NaCl-type lanthanum antimonide(0 0 1), slab thickness = 6.5 Å
functional: PBEsol
work function Φ: 3.8 eV

In3Sn (Cm), (010) surface, 8.3 Å film
functional: PBE
work function Φ: 4.1 eV

Ni2HgSi(1 1 0) (No. 123), slab thickness = 4.0 Å
functional: PBE
work function Φ: 4.7 eV

Li7Sn2(1 0 0) (No. 65), slab thickness = 9.7 Å
functional: r2SCAN
work function Φ: 2.8 eV

rocksalt nickel hydride(0 0 1), slab thickness = 7.4 Å
functional: WC
work function Φ: 4.9 eV

fcc elemental silver(1 1 1), slab thickness = 21.5 Å
functional: PBE
work function Φ: 4.4 eV
observed: work function = 4.6 eV (fcc, (111) face, 300 K, UPS secondary electron cutoff)

TiCuAl4(1 0 0) (No. 129), slab thickness = 6.0 Å
functional: PBE
work function Φ: 4.3 eV

Zr2AlN MAX phase(10-10), slab thickness = 8.4 Å
functional: AM05
work function Φ: 3.3 eV

WRuO4(0 1 0) (No. 65), slab thickness = 10.3 Å
functional: vdW-DF-C09
work function Φ: 5.3 eV

CoNi2(0001) (No. 164), slab thickness = 18.0 Å
functional: LDA
work function Φ: 5.0 eV

HfSTe (No. 156), sheet, 2 layers thick
functional: LDA
remark: doubtful
work function Φ: 4.9 eV

Mg2SnSiN4(1 0 0) (No. 82), slab thickness = 7.1 Å
functional: PBEsol
work function Φ: 5.4 eV